Simulation summary

| compound | symmetry | system | measured | method | result |
|---|---|---|---|---|---|
| tetragonal AgAlHg₂Te₄ | I4̄2m | P = 1.5 GPa | - | HSE | a-axis length 6.407 Å; c-axis lattice parameter 12.46 Å; D_calc 6.794 g/cm^3; mean nearest-neighbour distance 2.682 Å; distance from mercury to the closest atom in its first coordination shell 2.808 Å; maximum first-shell Hg–neighbour separation r_max 2.808 Å |
| LiAg3I4 | I-42m | +3% biaxial strain in the (001) plane | - | r²SCAN | a-axis length 6.731 Å; c-axis lattice parameter 12.40 Å; D_calc 4.952 g/cm^3; mean nearest-neighbour distance 2.814 Å; distance from iodine to the closest atom in its first coordination shell 2.787 Å; maximum first-shell I–neighbour separation r_max 2.861 Å |
| trigonal CoCuIn₃ | P3m1 | (112̄0)-plane biaxial strain: +3% | - | r²SCAN | a-axis length 4.501 Å; c-axis lattice parameter 5.484 Å; D_calc 8.293 g/cm^3; mean nearest-neighbour distance 2.663 Å; distance from copper to the closest atom in its first coordination shell 2.706 Å; maximum first-shell Cu–neighbour separation r_max 3.107 Å |
| hexagonal Co₂GeNiSi | P6̄m2 | P = 3 GPa | - | r²SCAN | a-axis length 3.737 Å; c-axis lattice parameter 4.894 Å; D_calc 7.781 g/cm^3; mean nearest-neighbour distance 2.320 Å; distance from germanium to the closest atom in its first coordination shell 2.447 Å; maximum first-shell Ge–neighbour separation r_max 2.473 Å |
| orthorhombic CN₄Si₂ | Aea2 | uniaxial strain ∥ [100]: -2.4% | CN4Si2 (Aea2): a = 5.44, b = 13.58, c = 4.81 Å (powder, diffraction, on the paper's own axes) | HSE | a-axis length 5.353 Å; unit cell dimension b 13.98 Å; c-axis lattice parameter 4.864 Å; D_calc 2.266 g/cm^3; mean nearest-neighbour distance 1.488 Å; distance from nitrogen to the closest atom in its first coordination shell 1.199 Å |
| trigonal ordered Ba₀.₅Ca₀.₅ZnGe | P3̄m1 | - | - | r²SCAN | a-axis length 4.349 Å; c-axis lattice parameter 8.926 Å; D_calc 5.150 g/cm^3; mean nearest-neighbour distance 2.786 Å |
| Hf3As4 | I-43d | - | - | r²SCAN | a-axis length 8.109 Å; D_calc 10.40 g/cm^3; mean nearest-neighbour distance 2.752 Å; average nearest-neighbor distance around Hf (CN = 8) 2.807 Å |
| hexagonal AgLiNaSb | P6₃mc | (0001)-plane biaxial strain: -1% | - | r²SCAN | a-axis length 4.760 Å; c-axis lattice parameter 8.819 Å; D_calc 4.982 g/cm^3; mean nearest-neighbour distance 2.851 Å; distance from sodium to the closest atom in its first coordination shell 2.907 Å; maximum first-shell Na–neighbour separation r_max 3.663 Å |
| orthorhombic Cu₂GeHgS₂Te₂ | Fmm2 | (010)-plane biaxial strain: -1.6% | - | r²SCAN | a-axis length 8.152 Å; unit cell dimension b 8.425 Å; c-axis lattice parameter 11.02 Å; D_calc 6.313 g/cm^3; mean nearest-neighbour distance 2.406 Å; distance from copper to the closest atom in its first coordination shell 2.321 Å |
| orthorhombic La₄O₄Se₃ | Amm2 | - | a = 8.59, b = 4.101, c = 13.232 Å (diffraction, on the paper's own axes), density = 6.19 g/cm³ (single crystal, directly measured density) | r²SCAN | a-axis length 8.551 Å; unit cell dimension b 4.111 Å; c-axis lattice parameter 13.25 Å; D_calc 6.106 g/cm^3; mean nearest-neighbour distance 2.475 Å; distance from oxygen to the closest atom in its first coordination shell 2.356 Å |
| Cu2In | Cmcm | +1.5% biaxial strain in the (001) plane | - | r²SCAN | a-axis length 8.937 Å; unit cell dimension b 4.812 Å; c-axis lattice parameter 4.247 Å; D_calc 8.797 g/cm^3; mean nearest-neighbour distance 2.577 Å; distance from indium to the closest atom in its first coordination shell 2.717 Å |
| MgCdZnSe3 | Imm2 | - | - | r²SCAN | a-axis length 4.167 Å; unit cell dimension b 4.173 Å; c-axis lattice parameter 17.85 Å; D_calc 4.698 g/cm^3; mean nearest-neighbour distance 2.534 Å; average nearest-neighbor distance around Se (CN = 4) 2.563 Å |
| tetragonal Co₂Ge₂Lu | I4/mmm | uniaxial strain ∥ [001]: +1.5% | - | r²SCAN | a-axis length 3.860 Å; c-axis lattice parameter 10.14 Å; D_calc 9.626 g/cm^3; mean nearest-neighbour distance 2.446 Å; distance from germanium to the closest atom in its first coordination shell 2.304 Å; maximum first-shell Ge–neighbour separation r_max 2.554 Å |
| CuPtF6 | R-3 | -2% uniaxial strain along [0001] | - | r²SCAN | a-axis length 4.996 Å; c-axis lattice parameter 13.48 Å; D_calc 6.371 g/cm^3; mean nearest-neighbour distance 1.956 Å; distance from platinum to the closest atom in its first coordination shell 1.951 Å; maximum first-shell Pt–neighbour separation r_max 1.951 Å |
| FeN4 | P-1 | -3% biaxial strain in the (001) plane | - | r²SCAN | a-axis length 2.871 Å; unit cell dimension b 3.634 Å; c-axis lattice parameter 3.818 Å; D_calc 5.215 g/cm^3; mean nearest-neighbour distance 1.431 Å; distance from nitrogen to the closest atom in its first coordination shell 1.310 Å |
| cubic F₆GaLiRb₂ | Fm3̄m | - | a = 8.208 Å (powder, X-ray diffraction) | r²SCAN | a-axis length 8.155 Å; D_calc 4.429 g/cm^3; mean nearest-neighbour distance 2.133 Å |
| Cs2NaInH6 | Fm-3m | at 4.5 GPa | - | r²SCAN | a-axis length 8.450 Å; D_calc 4.510 g/cm^3; mean nearest-neighbour distance 2.183 Å; distance from indium to the closest atom in its first coordination shell 1.937 Å; maximum first-shell In–neighbour separation r_max 1.937 Å; dilatation ΔV/V -13.07 % |
| orthorhombic SeSn | Fmm2 | P = 4 GPa | SeSn (Pnma) at ambient pressure: density = 6.179 g/cm³ (273 K) | rVV10 | a-axis length 5.942 Å; unit cell dimension b 12.27 Å; c-axis lattice parameter 5.942 Å; D_calc 6.064 g/cm^3; mean nearest-neighbour distance 2.774 Å; distance from selenium to the closest atom in its first coordination shell 2.774 Å |
| orthorhombic AlCsSSe | Ama2 | uniaxial strain ∥ [001]: +1% | - | r²SCAN | a-axis length 5.944 Å; unit cell dimension b 12.74 Å; c-axis lattice parameter 7.750 Å; D_calc 3.065 g/cm^3; mean nearest-neighbour distance 2.632 Å; distance from cesium to the closest atom in its first coordination shell 3.623 Å |
| monoclinic HgPb₂Sn₂Te₅ | Cm | - | - | r²SCAN | a-axis length 8.017 Å; unit cell dimension b 4.576 Å; c-axis lattice parameter 18.41 Å; D_calc 7.335 g/cm^3; mean nearest-neighbour distance 2.964 Å; angle β between the conventional lattice vectors a and c 92.68 ° |
| ZnHg5Se2Te4 | Cm | at 2 GPa | - | r²SCAN | a-axis length 14.77 Å; unit cell dimension b 4.428 Å; c-axis lattice parameter 12.54 Å; D_calc 7.778 g/cm^3; mean nearest-neighbour distance 2.655 Å; mean Zn-site bond distance (CN = 4) 2.581 Å |
| InSnBi | F-43m | - | - | r²SCAN | a-axis length 7.404 Å; D_calc 7.241 g/cm^3; mean nearest-neighbour distance 3.206 Å; average nearest-neighbor distance around Bi (CN = 4) 3.206 Å |
| rhombohedral Al₂B₃N₅ | R3m | - | - | r²SCAN | a-axis length 2.789 Å; c-axis lattice parameter 34.22 Å; D_calc 3.380 g/cm^3; mean nearest-neighbour distance 1.621 Å; distance from nitrogen to the closest atom in its first coordination shell 1.521 Å; maximum first-shell N–neighbour separation r_max 1.876 Å |
| LaScNi2Sn2 | P-3m1 | at 3 GPa | - | r²SCAN | a-axis length 4.409 Å; c-axis lattice parameter 7.234 Å; D_calc 7.345 g/cm^3; mean nearest-neighbour distance 2.729 Å; distance from lanthanum to the closest atom in its first coordination shell 3.293 Å; maximum first-shell La–neighbour separation r_max 3.617 Å |